First-principles data

Formula; Symmetry; Method; Bulk modulus [GPa]; measured
Bi2Ga4O9; Pbam; MS2; 96; bulk modulus = 102 GPa (synchrotron powder XRD in diamond anvil cell)